Calculated properties

* orthorhombic MnPdF4 in Pmn2_1: r2SCAN+U volume 13.6 Å³/atom
* cubic Tl2TeCl6 in Fm-3m: r2SCAN+rVV10 bulk modulus 23 GPa
* NiMnO2 in R-3m: r2SCAN+rVV10 formation energy -1.58 eV/atom
* Eckstrom–Adcock carbide (Fe7C3) in P6_3mc: r²SCAN volume 9.1 Å³/atom; vs experimental value: Fe7C3 (Pnma): volume 9.31 Å³/atom (diffraction)
* monoclinic NiTeO4 in P2_1/c: r2SCAN+U+rVV10 formation energy -1.22 eV/atom
* orthorhombic KMnFeF6 in Pmmm: r2SCAN+rVV10 volume 14.4 Å³/atom
* CsTlAl2O4 in R3: r²SCAN formation energy -2.53 eV/atom
* tetragonal ReMnAl2 in P4mm: r²SCAN shear modulus 111 GPa, Young's modulus 268 GPa